compound	space group	case	experimental value	theory	remark	result
trigonal SnBaTeO6	P312	-	-	DFT-r2SCAN	-	O vacancy formation energy E_vac at the surface 2.57 eV
monoclinic PtNb2S7	C2/m	-	-	r²SCAN+D4	-	volume 19.8 A^3/atom
rhombohedral ZrMgN2	R-3m	-	-	DFT-r2SCAN	-	hydrogenic donor ionization energy ED 3.4 meV; effective Bohr radius of a hydrogenic donor 45.5 Å; static dielectric constant for point-charge screening 46.0
orthorhombic VCdCuO4	Cmcm	-	-	an optimally tuned hybrid (PBE-based, with a spin-orbit correction)	-	offset of the lowest direct gap above the band gap, calculated with the optimally tuned hybrid 0.09 eV
triclinic VSn8Zn7Cu16S32	P1	-	-	DFT-r2SCAN	-	crystal density 4.57 g/cc; E_compound − E_competing phases 28 meV per atom; cohesive energy (E_coh) 3.66 eV atom⁻¹
Ga4Se3S	P-6m2	(0001) surface	-	HSE06, as a correction to r²SCAN+rVV10	-	E_vac − E_VBM (HSE06) 5.45 eV; E_vac − E_CBM (HSE06, most stable face) 3.61 eV
NaSbS2	C2/m	-	NaSbS2 (β, NaCl type, high-temperature modification, Fm-3m): density = 3.54 g/cm³ (directly measured, not X-ray density)	DFT-r2SCAN	-	crystal density 3.68 g/cc; E_compound − E_competing phases 27 meV per atom; cohesive energy (E_coh) 3.16 eV atom⁻¹
cubic TaTl3S4	I-43m	-	volume = 28.20 Å³/atom (diffraction)	r²SCAN+rVV10	-	volume 28.0 A^3/atom
rhombohedral Sn4HgS8	R-3m	(0001) surface	-	r²SCAN+rVV10	-	vacuum work function 5.33 eV
tetragonal MgAg2GeTe4	I-42m	-	-	DFT-r2SCAN	-	bulk modulus B 42 GPa
monoclinic GaCdCuS3	Cm	Li atom occupying a Cd lattice site (Li_{Cd})	-	the study of a defect (r²SCAN, against HSE06's band edges)	-	mid-gap defect formation energy in the most favourable chemical-potential limit -0.12 eV; formation energy of the defect on its preferred site (Fermi level at midgap, most favourable chemical potentials) -0.12 eV
orthorhombic CsBS2	Immm	-	-	DFT-r2SCAN	-	volume 31.4 A^3/atom
tetragonal Pb3Li	I4/mmm	-	-	RPBE	+1.14 eV on another face	E_ads(H) − E_ads(OH) (RPBE) 0.80 eV
orthorhombic TcZr2	Cmcm	-	-	DFT-r2SCAN	-	heat of formation -0.31 eV atom⁻¹
cubic FeLaNaH6	F-43m	-	-	DD-r²SCANH with spin-orbit coupling	-	calculated energy band gap 4.39 eV
Dy4Cu3Ga	R-3m	-	-	DFT-r2SCAN	-	shear modulus 35 GPa; Young's modulus of elasticity 91 GPa
Lu2MgS4	Fd-3m	-	-	DFT-r2SCAN	-	high-frequency dielectric constant ε∞ (r2SCAN) 5.03
rhombohedral Ge38Sb7AsI8	R3	-	-	HSEsol	-	volume 23.3 A^3/atom
BiScTeO6	P-31c	(0001) surface, against: Si	-	HSE06, as a correction to r²SCAN+rVV10	-	E_vac − E_VBM (HSE06) 6.02 eV; E_vac − EC (HSE06) 2.53 eV
orthorhombic In3Zr10Sb3	Fmm2	(111) surface	-	DFT-r2SCAN	-	surface formation energy 1.47 J/m2
Pt3ZrC32S16F48	P-1	-	-	r²SCAN+D4	-	heat of formation -1.11 eV atom⁻¹
rhombohedral VTiC2	R-3m	(10-14) surface	-	the study of adsorption in HSE06 (starting from r²SCAN's structures)	-	hydrogen adsorption energy calculated with the HSE06 hybrid functional -0.20 eV; nitrogen adsorption energy calculated with the HSE06 hybrid functional 0.32 eV; HSE06 adsorption energy of H relative to that of N -0.521 eV
trigonal Ti6N	P-31m	H in an interstitial position (H_{i})	-	DFT-r2SCAN	in a cell of 14 atoms	binding energy for single-H insertion 0.76 eV; relaxation volume Ω_rel of an interstitial hydrogen atom 0.8 Å^3
tetragonal Ga2TeSe2	I41md	-	volume = 28.26 Å³/atom (diffraction)	HSE06+D3	-	volume 27.1 A^3/atom